Computed values

anatase HfO2 [I41/amd], +0.5% biaxial strain in the (001) plane
functional: PBEsol
lowest optical phonon at the zone centre (negative if imaginary): 116.8 cm⁻¹

InTe (indium monotelluride), two-dimensional structure, on the lattice of InSe
functional: LDA
electron affinity: 3.8 eV

CuSbS₂ (copper antimony disulfide) [R3m]
functional: PBEsol
energy of formation: -0.1 eV/atom
experiment: CuSbS2 (Pnma): formation enthalpy -126.9 kJ/mol (powder, 298 K, EMF with a Cu+ solid electrolyte)

In₂Ga₂SSe₃ [P3m1], -2% biaxial strain in the (0001) plane
functional: r2SCAN+rVV10
theoretical smallest direct gap: 1.344 eV

Sn₂ZrNbO₆ (tin zirconium niobium oxide) [R3m]
functional: MACE-MPA-0 (machine-learned potential)
energy of formation: -2.3 eV/atom

Y₂Sc₅AlN₈ (yttrium scandium aluminum nitride) [P4/mmm]
functional: PET-MAD-S 1.6 (machine-learned potential)
lowest optical phonon at the zone centre (negative if imaginary): -256.5 cm⁻¹

H4NF [P63mc], +0.5% biaxial strain in the (0001) plane
functional: PET-OMat-S (machine-learned potential)
volume: 10 Å³/atom
experiment: unstrained H4NF (P63mc): volume 10.17 Å³/atom (diffraction)

CuSe (copper monoselenide) [Cmcm]
functional: PBEsol
lattice constant a: 3.863 Å
lattice constant b: 7.007 Å
lattice constant c: 16.82 Å
density: 6.236 g/cm³
mean distance to the nearest neighbour: 2.339 Å
shortest distance from Se to its first shell of neighbours: 2.270 Å
experiment: CuSe (klockmannite, P63/mmc): density 6.121 g/cm³